orthorhombic TaGe2 [Fddd, orthorhombic] | PBEsol | volume 16 Å³/atom; vs experimental value: TaGe2 (P6222): volume 15.79 Å³/atom (diffraction)
tetragonal AlZn2Ti [P4/mmm, tetragonal] | HISS+SOC | volume 15 Å³/atom
ZrSiP2 [Pm] | HSE06 | volume 17 Å³/atom
magnesite (MgCO3) [R-3c, rhombohedral], -1.5% uniaxial strain along [1-100] | PET-OMat-S+D3(BJ) (machine-learned potential) | volume 9 Å³/atom; vs experimental value: unstrained MgCO3 (R-3c): volume 9.32 Å³/atom (diffraction)
orthorhombic TiSi2C3 [Pmm2, orthorhombic] | PBEsol | volume 11 Å³/atom
orthorhombic Ru3Ir [Imm2, orthorhombic] | HSEsol+SOC | volume 13 Å³/atom
rhombohedral HAlO2 [R3m, rhombohedral] | r²SCAN | volume 8 Å³/atom; vs experimental value: HAlO2 (Pnma): volume 7.38 Å³/atom (diffraction)
ScTiRh [P-62m] | PET-OMAD-S (machine-learned potential) | volume 17 Å³/atom